Simulation summary

When GaIF [P-1] is calculated with r²SCAN+rVV10, the calculated min. direct gap is 2.71 eV and the calculated band gap with SOC is 2.25 eV.
When Cu3MgO4 [Pmm2] is calculated with HSE06, the calculated min. direct gap is 2.56 eV.
When the cesium neodymium holmium oxide Cs₃Nd₂HoO₆ [C2/m, No. 12] is calculated with HSE06 (remark: 4f levels left out), the calculated min. direct gap is 4.02 eV.
We ran HSE06 on the cesium thulium copper selenide CsTm₂Cu₃Se₅ [Cmcm, No. 63] (remark: 4f levels left out) and found that its calculated min. direct gap is 2.25 eV.
When the barium scandium sulfide BaSc₂S₄ [Pnma, No. 62] is calculated with HSE06, the calculated min. direct gap is 2.26 eV and the calculated band gap with SOC is 2.24 eV.
We ran r²SCAN+rVV10 on Ge1 Hg1 Rb1 Se3 [C2/m, No. 12] and found that its calculated min. direct gap is 1.42 eV and its calculated band gap with SOC is 1.12 eV.
We ran HSE06 on Ba3 Mg1 O8 Si2 [P3̄, No. 147] and found that its calculated min. direct gap is 6.61 eV and its calculated band gap with SOC is 6.59 eV.
When F2 O1 Te1 [Pca2₁, No. 29] is calculated with HSE06, the calculated min. direct gap is 4.69 eV, the calculated band gap with SOC is 4.60 eV and the calculated spin-orbit-corrected direct band-gap energy is 4.60 eV.
When Ag1 Ba1 Li1 S4 Si1 [I4̄, No. 82] is calculated with HSE06, the calculated min. direct gap is 3.00 eV and the calculated band gap with SOC is 2.99 eV.
We ran HSE06 on the copper magnesium chloride CuMg₂Cl₆ [C2/m, No. 12] and found that its calculated min. direct gap is 2.33 eV.
We ran GW (G0W0@r²SCAN) on beta-KBiSe₂ and found that its calculated min. direct gap is 2.33 eV, its quasiparticle weight at the valence band maximum is 0.76, its Z_CBM is 0.79, its calculated band gap with SOC is 1.42 eV and its calculated spin-orbit-corrected direct band-gap energy is 1.74 eV. When it is measured, the optical gap is 1.09 eV (at room temperature, by diffuse reflectance, on a powder). When KBiSe2 (alloy, Fm-3m) is measured, the band gap is 0.84 eV (diffuse reflectance).
We ran HSE06 on Ba3 F2 Lu2 O5 [I4/mmm, No. 139] and found that its calculated min. direct gap is 5.11 eV, its calculated band gap with SOC is 5.02 eV and its calculated spin-orbit-corrected direct band-gap energy is 5.02 eV.
We ran HSE06 on the lithium hafnium sulfide Li₂HfS₃ [C2/m, No. 12] and found that its calculated min. direct gap is 2.65 eV, its calculated band gap with SOC is 2.54 eV and its calculated spin-orbit-corrected direct band-gap energy is 2.65 eV.
We ran HSE06 on Ca₂Mn(AsO₄)₂·2H₂O [P2₁/c, No. 14] and found that its calculated min. direct gap is 4.25 eV.
We ran HSE06 on C₁₆H₁₅NOS [Cc, No. 9] and found that its calculated min. direct gap is 4.65 eV and its calculated band gap with SOC is 4.62 eV.
We ran HSE06 on beryllium telluride [R3̄m, No. 166] and found that its calculated min. direct gap is 3.42 eV, its calculated band gap with SOC is 2.30 eV and its calculated spin-orbit-corrected direct band-gap energy is 3.08 eV. When BeTe (zinc blende, F-43m) is measured, the smallest direct gap is 4.1 eV (300 K, optical reflection) and the band gap is 2.8 eV (300 K, indirect, optical reflection).
When C28H12F4N4O2S2 [P-1] is calculated with HSE06, the calculated min. direct gap is 0.78 eV and the calculated band gap with SOC is 0.76 eV.
When the barium tin sulfide BaSnS₂ [Pm, No. 6] is calculated with r²SCAN+rVV10, the calculated min. direct gap is 1.04 eV and the calculated band gap with SOC is 0.97 eV. Experiment gives BaSnS2 (monoclinic, P21/c) a band gap of 2.4 eV.
We ran HSE06 on Cr1 Ga2 O8 Sb1 [Cmmm, No. 65] and found that its calculated min. direct gap is 1.72 eV and its calculated band gap with SOC is 1.39 eV.
When orthorhombic calcium titanium oxide is calculated with GW (G0W0@r²SCAN), the calculated min. direct gap is 4.24 eV, the quasiparticle weight at the valence band maximum is 0.74 and the Z_CBM is 0.74. As measured, CaTiO3 (Pnma) has a smallest direct gap of 3.5 eV (orthorhombic perovskite, Gamma-Gamma, approximate).
When Tm2SiI2 [R-3m] is calculated with HSE06 (remark: 4f levels left out), the calculated min. direct gap is 0.91 eV.
We ran HSE06 on LuF3 [P-3m1] and found that its calculated min. direct gap is 9.63 eV, its calculated band gap with SOC is 9.31 eV and its calculated spin-orbit-corrected direct band-gap energy is 9.52 eV.
When C₁₃H₁₁NNiO₆ [P1̄, No. 2] is calculated with HSE06, the calculated min. direct gap is 4.12 eV.
We ran HSE06 on RhSbO4 [Pnc2] and found that its calculated min. direct gap is 2.48 eV, its calculated band gap with SOC is 2.44 eV and its calculated spin-orbit-corrected direct band-gap energy is 2.48 eV.
We ran HSE06 on Ca1 Ge1 La2 O6 [R3̄, No. 148] and found that its calculated min. direct gap is 6.51 eV and its calculated band gap with SOC is 6.28 eV.
We ran HSE06 on ZnGaPS [R3m] and found that its calculated min. direct gap is 2.85 eV and its calculated band gap with SOC is 2.75 eV.
We ran HSE06 on stannic oxide [Pnma, No. 62] and found that its calculated min. direct gap is 3.21 eV, its calculated band gap with SOC is 3.21 eV and its calculated spin-orbit-corrected direct band-gap energy is 3.22 eV. Measurements on SnO2 (P42/mnm) find a band gap of 3.6 eV (bulk) and a band gap of 3.5 eV (approximate).
We ran HSE06 on the sodium uranium oxide Na₂UO₃ [C2/m, No. 12] and found that its calculated min. direct gap is 2.64 eV.
We ran GW (G0W0@r²SCAN) on ilmenite CoMnO₃ and found that its calculated min. direct gap is 1.20 eV, its calculated band gap with SOC is 1.18 eV, its energy separation between the spin-up and spin-down valence band maxima is 1.12 eV, its separation of the spin-resolved conduction band edges Ec↑ and Ec↓ is 0.34 eV, its quasiparticle weight at the valence band maximum is 0.60 and its Z_CBM is 0.63.
When alpha-Tl₂Te₂O₅ is calculated with HSE06, the calculated min. direct gap is 3.48 eV, the calculated band gap with SOC is 3.28 eV and the calculated spin-orbit-corrected direct band-gap energy is 3.36 eV.
When the silver copper fluoride AgCu₂F₅ [Cmcm, No. 63] is calculated with HSE06, the calculated min. direct gap is 3.14 eV.
When the cesium rubidium manganese chloride CsRb₂Mn₃Cl₉ [R3̄m, No. 166] is calculated with HSE06, the calculated min. direct gap is 5.28 eV.